formula & space group & system & measured & functional & remark & result \\
\hline
MnCo2In & Fm-3m & - & - & DFT (PBEsol) & - & electronic density of states near the Fermi level (within about 0.2 eV) 0.823 states/eV per atom; average Fermi velocity 1.981 10⁵ m/s; near-EF spin polarization 33.23 %; G_VRH 71.15 GPa; Hill Young's modulus EH 188.8 GPa; C11 229.0 GPa \\
BaYCuNiO5 & P4mm & - & - & LDA (VWN) & - & electronic density of states near the Fermi level (within about 0.2 eV) 0.408 states/eV per atom \\
TaAg & Cmme & - & - & r2SCAN+rVV10 & - & electronic density of states near the Fermi level (within about 0.2 eV) 0.684 states/eV per atom; average Fermi velocity 4.677 10⁵ m/s \\
Au2Mn & I4/mmm & - & ordered moment = 3.6 μB (powder, for Mn, 0 K, neutron diffraction) & hybrid DFT (HSE06) & - & electronic density of states near the Fermi level (within about 0.2 eV) 0.298 states/eV per atom; near-EF spin polarization -21.38 %; largest atomic spin magnetic moment 4.404 Bohr magnetons \\
TiPtTe4 & P2/m & at 1 GPa & - & rev-vdW-DF2 & - & electronic density of states near the Fermi level (within about 0.2 eV) 0.641 states/eV per atom \\
MgTaRuAu & F-43m & on the lattice of MgTaRuIr & - & DFT (PBEsol) & - & electronic density of states near the Fermi level (within about 0.2 eV) 0.752 states/eV per atom; average Fermi velocity 3.843 10⁵ m/s; C11 231.2 GPa; C12 265.1 GPa; C44 95.23 GPa \\
SrAu2 & P6/mmm & - & - & DFT (PBEsol) & - & electronic density of states near the Fermi level (within about 0.2 eV) 0.314 states/eV per atom; average Fermi velocity 7.984 10⁵ m/s; G_VRH 19.06 GPa; Hill Young's modulus EH 51.67 GPa; C11 120.4 GPa; C12 92.84 GPa \\
Zr8MnNi & C2/m & uniaxial strain ∥ [010]: -0.75% & - & DFT (PBEsol) & - & electronic density of states near the Fermi level (within about 0.2 eV) 1.208 states/eV per atom; strain energy per atom 0.445 meV atom⁻¹; uniaxial stress (tension positive) -1.011 GPa \\
MgFePd6 & P4/mmm & -1% biaxial strain parallel to (001) & - & DFT (r2SCAN) & - & electronic density of states near the Fermi level (within about 0.2 eV) 0.745 states/eV per atom; near-EF spin polarization -26.10 %; largest atomic spin magnetic moment 3.448 Bohr magnetons \\
Ge3S2Te4 & P3m1 & at 3 GPa & - & hybrid DFT (HSE06) & - & electronic density of states near the Fermi level (within about 0.2 eV) 0.444 states/eV per atom \\
Sn5Ge2C3 & R3m & - & - & DFT (LDA) & - & electronic density of states near the Fermi level (within about 0.2 eV) 0.213 states/eV per atom \\
RuPtRhAl & F-43m & - & - & hybrid DFT (HSE06) & doubtful: the average over energy may be far from the value at the Fermi level itself, and can even change the other way & electronic density of states near the Fermi level (within about 0.2 eV) 1.138 states/eV per atom \\
NbPt & Pm-3m & - & - & WC & - & electronic density of states near the Fermi level (within about 0.2 eV) 1.491 states/eV per atom; average Fermi velocity 4.491 10⁵ m/s \\
CoCuP & F-43m & - & - & hybrid DFT (HSE06) & doubtful: a missing or small moment may come from starting with too little spin, or none & electronic density of states near the Fermi level (within about 0.2 eV) 0.528 states/eV per atom; average Fermi velocity 6.976 10⁵ m/s \\
YScGe & I4/mmm & at the lattice parameters of YNbGe & - & SCAN & - & electronic density of states near the Fermi level (within about 0.2 eV) 1.179 states/eV per atom \\
ZrTaW2C4 & C2/m & at 4.5 GPa & - & AM05 & - & electronic density of states near the Fermi level (within about 0.2 eV) 0.240 states/eV per atom \\
Zr4FeNiSb2 & Pm & on the lattice of Zr4FeNiAs2 & - & MS2 & - & electronic density of states near the Fermi level (within about 0.2 eV) 0.752 states/eV per atom \\
rock-salt YS & Fm-3m & - & shear modulus = 48.88 GPa (NaCl type, polycrystal), Young's modulus = 125.5 GPa (single crystal, isotropic average of ultrasonic single-crystal elastic constants), C11 = 250 GPa, C12 = 20 GPa & vdW-DF3-opt1 & - & electronic density of states near the Fermi level (within about 0.2 eV) 0.448 states/eV per atom; average Fermi velocity 8.844 10⁵ m/s; G_VRH 46.63 GPa; Hill Young's modulus EH 121.6 GPa; C11 255.6 GPa; C12 27.02 GPa \\
Nb2Se & P4/nmm & -2% biaxial strain in the (001) plane & - & SOGGA & - & electronic density of states near the Fermi level (within about 0.2 eV) 0.771 states/eV per atom \\
MnCo3Pt2Ni2 & P-4m2 & - & - & hybrid DFT (HSE06) & - & electronic density of states near the Fermi level (within about 0.2 eV) 0.355 states/eV per atom; near-EF spin polarization -36.45 %; largest atomic spin magnetic moment 3.976 Bohr magnetons \\
NiSi & Pmmn & +1.2% shear deformation between [100] and [001] & - & hybrid DFT (HSE06) & - & electronic density of states near the Fermi level (within about 0.2 eV) 0.186 states/eV per atom; average Fermi velocity 8.394 10⁵ m/s \\
RuCu3Al6 & P3m1 & +2.4% shear deformation between [1-100] and [0001] & - & hybrid DFT (HSE06) & - & electronic density of states near the Fermi level (within about 0.2 eV) 0.168 states/eV per atom; strain energy per atom 2.079 meV atom⁻¹; shearing stress 1.815 GPa \\
RuTi3Al4 & P4/mmm & at the lattice parameters of RuCu3Al4 & - & DFT (LDA) & - & electronic density of states near the Fermi level (within about 0.2 eV) 0.816 states/eV per atom \\
Si2Se3 & P-31m & at the lattice parameters of Si2Te3 & - & LAK & - & electronic density of states near the Fermi level (within about 0.2 eV) 0.510 states/eV per atom \\